Calculated properties

At the PBE in a virtual crystal level, W alloyed with 10% Re in the unstrained state shows a shear modulus of 153 GPa, a (C_11 − C_12)/2 of 159 GPa and a Peierls–Nabarro stress of 1.38 GPa.
At the r2SCAN level, Sc2CF2 (space group P-3m1, no. 164) shows a shear modulus of 56 GPa and a Young modulus of 133 GPa.
At the r2SCAN level, Ni4Ga5Sb (space group P3m1) shows a shear modulus of 61 GPa and a Young modulus of 159 GPa.
According to r2SCAN, α-Al2O3 (space group R-3c, no. 167) has a shear modulus of 165 GPa and a Young modulus of 407 GPa. In the lab, Al2O3 (R-3c) shows a shear modulus of 160 GPa (ceramic, density 3.9 g/cm3) and a Young's modulus of 400 GPa (corundum).
At the r2SCAN level, Y2BrF5 (space group P2_1/c, no. 14) shows a shear modulus of 18 GPa and a Young modulus of 47 GPa.
At the r2SCAN level, MoMgN2 (space group P6_3/mmc, no. 194) shows a shear modulus of 202 GPa and a Young modulus of 483 GPa.
According to r2SCAN, BeRh3Pa (space group Pm-3m, no. 221) has a shear modulus of 58 GPa and a Young modulus of 158 GPa.
According to r2SCAN, Si11N12 (space group I-43m, no. 217) has a shear modulus of 120 GPa and a Young modulus of 300 GPa.
According to r2SCAN, CaBeGe (space group P4/nmm) has a shear modulus of 48 GPa and a Young modulus of 115 GPa.
According to r2SCAN, PdSr2O3 (space group Immm, no. 71) has a shear modulus of 63 GPa and a Young modulus of 159 GPa.
According to r2SCAN, ZrHfO2 (space group P-6, no. 174) has a shear modulus of 132 GPa and a Young modulus of 329 GPa.
According to r2SCAN, Cu2Al3 (space group P-3m1) has a shear modulus of 65 GPa and a Young modulus of 165 GPa.
According to r2SCAN, CoRhO3 (space group R3c) has a shear modulus of 131 GPa and a Young modulus of 337 GPa.
At the r2SCAN level, MgTiW3N6 (space group P-31m) shows a shear modulus of 179 GPa and a Young modulus of 438 GPa.
According to r2SCAN, TaYBa2O6 (space group Fm-3m, no. 225) has a shear modulus of 88 GPa and a Young modulus of 220 GPa.
At the r2SCAN level, wurtzite ZnS (space group P63mc) shows a shear modulus of 35 GPa and a Young modulus of 92 GPa. Experimentally, it has a shear modulus of 33.3 GPa (single crystal) and a Young's modulus of 87.3 GPa (single crystal).
According to r2SCAN, NiLu2BaO5 (space group P4/mbm, no. 127) has a shear modulus of 87 GPa and a Young modulus of 222 GPa.
According to PBE in a virtual crystal, W-6Os (ε_glide = −0.6%, ε_normal = +1%) has a shear modulus of 152 GPa, a (C_11 − C_12)/2 of 157 GPa and a Peierls–Nabarro stress of 0.699 GPa.
At the r2SCAN level, PaKO3 (space group Pm-3m, no. 221) shows a shear modulus of 68 GPa and a Young modulus of 176 GPa.
According to r2SCAN+rVV10, K3BP2 (space group Immm, no. 71) has a shear modulus of 7 GPa and a Young modulus of 19 GPa.
At the r2SCAN level, RhOF (space group Pmn2_1, no. 31) shows a shear modulus of 61 GPa and a Young modulus of 162 GPa.
According to r2SCAN, CuSr2LiO4 (space group I4/mmm, no. 139) has a shear modulus of 54 GPa and a Young modulus of 137 GPa.
According to r2SCAN, Zr2Ga3 (space group Fdd2) has a shear modulus of 75 GPa and a Young modulus of 186 GPa.
At the r2SCAN level, Sr3Ge2O7 (space group I4/mmm, no. 139) shows a shear modulus of 96 GPa and a Young modulus of 237 GPa.
At the r2SCAN level, WYN3 (space group Cc, no. 9) shows a shear modulus of 83 GPa and a Young modulus of 215 GPa.
At the r2SCAN level, C40 CrSi2 shows a shear modulus of 176 GPa and a Young modulus of 416 GPa. In experiments on it, the shear modulus is 147 GPa and the Young's modulus is 354.6 GPa.